Computed values

r2SCAN0, Reuss's bound, as under hydrostatic pressure predicts that jamesonite (Pb4FeSb6S14) has a bulk modulus K of 26 GPa. Experiment gives Ni3V2O8 (Cmce) a = 5.932, b = 11.385, c = 8.239 Å (powder, 299 K, X-ray diffraction, on the paper's own axes). r²SCAN predicts that kagome-staircase nickel orthovanadate has a lattice parameter a of 5.876 angstrom, a cell length b of 11.369 angstrom and a unit cell dimension c of 8.194 angstrom. revPBE+D3 predicts that CeRu4Sb12 (Im-3) (remark: in its own antiferromagnetic order) has a net magnetic moment μ of 0.00 μ_B/atom. PBEsol with its own U and V gives TiOBr (Pmmn) (on the r2SCAN+U+rVV10 structure) a m_spin(Ti) of 0.69 Bohr magnetons. Measurements on NaBiO3 (R-3) find a band gap of 2.6 eV. mBJ gives ilmenite sodium metabismuthate (structure relaxed at the r²SCAN level) a calculated VBM–CBM gap of 2.72 eV. Experimentally, RbSb (P212121) has a = 7.197, b = 7.315, c = 12.815 Å (diffraction, on the paper's own axes). GGA-PBEsol predicts that RbSb (P212121) has a lattice parameter a of 7.198 angstrom, a cell length b of 7.296 angstrom and a unit cell dimension c of 12.737 angstrom. PBE+D3 gives NaYTe4O10 (P42/nbc) a ΔEf of -1.59 eV atom⁻¹. DFT-LDA predicts that pyrite-type nickel diselenide has a m_spin(Ni) of 0.00 Bohr magnetons. As measured, Sr2CdGe2OS6 (P-421m) has a = 9.608 Å (tetragonal). r2SCANh gives Sr2CdGe2OS6 (P-421m) a lattice parameter a of 9.650 angstrom and a unit cell dimension c of 6.238 angstrom. Experimentally, Li2In2GeSe6 (Cc) has a volume of 25.68 Å³/atom (296 K, diffraction). revPBE predicts that Li2In2GeSe6 (Cc) has a mean atomic volume of 28.6 A^3/atom. r2SCAN+D3 gives C15 HfV2 a ΔEf of 0.06 eV atom⁻¹. PBE+D3 gives CsCuS6 (P-1) a lattice parameter a of 7.100 angstrom, a cell length b of 10.666 angstrom, a unit cell dimension c of 11.141 angstrom, a unit-cell parameter α of 74.56 deg, a β angle of 86.32 deg and an interaxial angle gamma of 78.15 deg. r2SCAN0 predicts that MoF5 (molybdenum(V) fluoride) (C2/m) has a net magnetic moment μ of 0.00 μ_B/atom. When BP (F-43m) is measured, the zone-centre TO phonon is 101.7 meV (zincblende, 300 K). LAK gives zinc-blende BP (F-43m) a zone-center TO phonon frequency of 827 cm⁻¹. OFR2 gives Ti2Ga (P63/mmc) a m_spin(Ti) of 0.00 Bohr magnetons. Experimentally, SrGeO3 (Pm-3m) has a bulk modulus of 194 GPa (powder X-ray diffraction in a diamond anvil cell). GGA-PBE gives cubic perovskite strontium metagermanate a bulk modulus K of 159 GPa. In experiments on RbF (Fm-3m), a = 5.63 Å (NaCl structure, x-ray diffraction). r2SCAN0 gives rock-salt rubidium fluoride (Fm-3m) a lattice parameter a of 5.613 angstrom. Experimentally, BaSO4 (Pnma) has a bulk modulus of 58.9 GPa (barite, isotropic polycrystal average). PET-MAD, Reuss's bound at 300 K, on a structure that the potential relaxed and DFT didn't predicts that barite (barium sulphate) has a bulk modulus K of 51 GPa. r²SCAN predicts that Dy3Ga5O12 (DyGG) (Ia-3d) (structure relaxed with r2SCAN+D4) (remark: of the electrons alone, at long wavelengths) has a refraction index of 1.96 and a refractive index anisotropy (Δn) of 0.000. In the lab, Ti5Ge3 (P63/mcm) shows a = 7.56, c = 5.23 Å (D8_8). vdW-DF-cx gives Ti5Ge3 (P63/mcm) a lattice parameter a of 7.509 angstrom and a unit cell dimension c of 5.152 angstrom. Measurements on CdCl2 (R-3m) find a = 3.854, c = 17.46 Å (hexagonal). PBE0 predicts that CdCl2 (cadmium dichloride) (R-3m) has a lattice parameter a of 3.882 angstrom and a unit cell dimension c of 20.088 angstrom. In experiments on LuH2 (Fm-3m), the Debye temperature is 361 K. PBE0 predicts that cubic lutetium dihydride has a TD of 398 K. optB88-vdW gives orthorhombic caesium lead bromide (Pnma) (remark: it relaxed far from the starting structure) an elastic stiffness constant C33 of 16.4 GPa, an elastic stiffness constant C44 of 5.9 GPa and an elastic stiffness constant C66 of 7.5 GPa. In the lab, HoMnO3 (P63cm) shows a volume of 12.43 Å³/atom (diffraction). GGA-PBEsol predicts that h-holmium manganite has a mean atomic volume of 11.9 A^3/atom.